First-principles data

ThOs2B2 (space group Fddd) by r²SCAN => modulus of rigidity (G) 61.7 GPa, E-modulus 169 GPa, Poisson ratio (ν) 0.37, ρ_calc 13.9 g/cm3, hydrostatic bulk modulus 222 GPa, universal anisotropic index 1.1
Mn4Zn5 (space group I4/mmm) by r²SCAN => mean Bader charge on manganese atoms 0.28 e, mean Bader charge on zinc atoms -0.22 e
Mg2Pd4Zn3 (space group C2/m) by r²SCAN => color coordinate L* 86, CIELAB a* (+ red, − green) 0.00, CIE b* 15, colour coordinate C* (CIELAB) 15
α-MoO3 by GW (G₀W₀@r2SCAN) => calculated E_gap 3.64 eV; vs expt.: band gap 3.2 eV (orthorhombic alpha-MoO3)
YPt6B2 (space group P6/mmm) by r²SCAN => ρλ along the worst axis 15.5 ×10⁻¹⁶ Ω m²
AgTe2S (space group Cm) by r2SCAN+rVV10 (remark: metallic, and in good metals electrons carry most of the heat) => Pugh's ductility index (B/G) 2.85, longitudinal acoustic velocity 2.98 km/s, shear sound velocity 1.46 km/s, average sound velocity 1.64 km/s, θ_Debye 165 K, κ_min 0.37 W/m·K
C6H8ClN3O2 (space group P21/c) by r2SCAN+rVV10 => shortest C–H distance 1.08 Å, shortest O–N distance 1.24 Å, shortest C–N distance 1.34 Å, shortest C–Cl distance 1.81 Å
NaMoO(P2O7) (space group P212121) by HSE06 => largest sphere-integrated Mo moment magnitude 0.42 Bohr magnetons
CaMo(BO3)2 (space group C2/c) by r2SCAN+U => calculated E_gap 1.82 eV
DyRh4B4 (space group P42/nmc) by r²SCAN => compression modulus 245 GPa
Cs3Ag2I2Br3 (space group I4/mmm) by r2SCAN+rVV10 => effective mass of electrons 0.44 m0
Li2CdSn (space group Fm-3m) by r²SCAN => average Bader volume per Li atom 3.6 Å³, average Bader volume per Cd atom 28.5 Å³, average Bader volume per Sn atom 38.6 Å³
ordered Hf0.5Zr1.5CS (space group P3m1) by r²SCAN => bandwidth of hyperbolic dispersion 0.00 eV, avg. Im ε_inter for λ from 800 to 2500 nm 34
SrNbSi2O7 (space group C2) by r²SCAN => energy separation between the spin-up and spin-down valence band maxima 3.33 eV, fully spin-polarised energy range at the bottom of the conduction band 0.49 eV
Ca2Al5 (space group C2/m) by r²SCAN (remark: metallic, and in good metals electrons carry most of the heat) => Pugh's ductility index (B/G) 1.43, longitudinal acoustic velocity 6.76 km/s, shear sound velocity 4.06 km/s, average sound velocity 4.49 km/s, θ_Debye 480 K, κ_min 1.1 W/m·K
γ-NaAlO2 by r²SCAN => mh (∥ ab) 3.8 m0, hole effective mass along the c axis 2.8 m0